Calculated properties

YZnSbS in R-3m by HSE06+D3(BJ) (remark: without LO-TO splitting) => highest-frequency Γ mode without LO–TO splitting 309 1/cm
Ti<sub>5</sub>Co in #123 by r2SCAN+SOC => total magnetic moment per atom 0.0 μB/atom
In<sub>2</sub>TeSe in #46 by rSCAN (remark: doubtful: the gap is so narrow that the bands may be crossed or inverted) => theoretical electronic band gap 0.1 eV
Li<sub>2</sub>Ag<sub>2</sub>SeS in #6 by vdW-DF-C09 => LiAgS–LiAgSe mixing energy (Pmn21 endmembers as reference) 3.052 meV/atom
W<sub>2</sub>TiMoTe<sub>8</sub> in #156 by r2SCAN+rVV10 => formation energy per atom -0.3 eV per atom
Ag2TeI4 in I4/m, +0.8% biaxial strain in the (100) plane by HSE => minimum optical phonon frequency ω<sub>min</sub> at the Γ point (imaginary modes negative) 30.39 1/cm
CSi<sub>9</sub> in #82 by DD-r2SCANH => theoretical electronic band gap 1.3 eV
NbWGeC<sub>3</sub> in #156 by GGA-PBEsol => average DOS within approximately ±0.2 eV of the Fermi level 0.426 states/eV per atom, G<sub>Hill</sub> 75.56 GPa, Young's modulus (Voigt–Reuss–Hill average) 202.5 GPa, single-crystal elastic constant C11 338.3 GPa, single-crystal elastic constant C12 124.7 GPa, single-crystal elastic constant C13 144.1 GPa
LaCuSnS<sub>3</sub> in #11, -2% biaxial strain parallel to (001) by HSE => theoretical electronic band gap 1.9 eV
ScAu<sub>2</sub>AgGa<sub>2</sub> in #164 by r²SCAN => calculated density 10.75 g/cm3, mean nearest-neighbour (NN) spacing 2.705 Å, a 4.453 Å, cell length c 6.174 Å, avg. NN distance at the Sc site (14 neighbors) 3.017 Å
PbAg<sub>2</sub>SiS<sub>3</sub>Se in #1 by PET-OMAD-S (machine-learned potential) => volume per atom 22 Å^3/atom
Al<sub>3</sub>PO<sub>7</sub> in #160 by TASK => directionally averaged hole effective mass (harmonic mean) 2.836 m₀
Mo<sub>4</sub>AuC<sub>2</sub>As in #187 by PET-OMat-S (machine-learned potential) => volume per atom 14 Å^3/atom
Ga<sub>2</sub>Te<sub>3</sub> (digallium tritelluride) in #8 by DFT-LDA => volume per atom 30 Å^3/atom
YHfAl<sub>6</sub> in #187 by PET-OMat-S (machine-learned potential) (remark: without LO-TO splitting) => highest-frequency Γ mode without LO–TO splitting 311 1/cm
K<sub>2</sub>ThCu<sub>2</sub>S<sub>4</sub> in #12 by HSE => a 14.57 Å, b lattice parameter 4.040 Å, cell length c 7.627 Å, calculated density 4.451 g/cm3, mean nearest-neighbour (NN) spacing 2.613 Å, conventional unit cell angle β 110.0 °; vs measured: a = 14.522, b = 4.026, c = 7.566 Å (on the paper's own axes)
TiTaNbC3 in Imm2 by r2SCAN+SOC => average DOS within approximately ±0.4 eV of the Fermi level 0.303 states/eV per atom
Zn2SSe in P-4m2, at 1.5 GPa by MACE-MPA-0 (machine-learned potential) => volume per atom 21 Å^3/atom
SiC in P42/mnm by HSE06+BSE => RI at 589 nm (incl. excitons) 2.672; vs measured: SiC (hexagonal, P63mc): refractive index 2.68 (single crystal, at 495.9 nm, 298 K)
PtNiGe<sub>2</sub>Si<sub>2</sub> in #166, uniaxial ε_[0001] = +2.4%, ε<sub>⊥</sub> = 0 by r²SCAN (remark: without LO-TO splitting) => highest-frequency Γ mode without LO–TO splitting 279 1/cm
KLi2LaP2 in P-3m1 by HSE => volume per atom 23 Å^3/atom
V<sub>4</sub>AlC<sub>2</sub>P in #187 by PET-OMAD-S (machine-learned potential) (remark: without LO-TO splitting) => highest-frequency Γ mode without LO–TO splitting 694 1/cm
NbW in #25 by GGA-PBEsol => volume per atom 17 Å^3/atom
La<sub>6</sub>MoO<sub>12</sub> in #148 by HSE => theoretical minimum vertical band gap 3.748 eV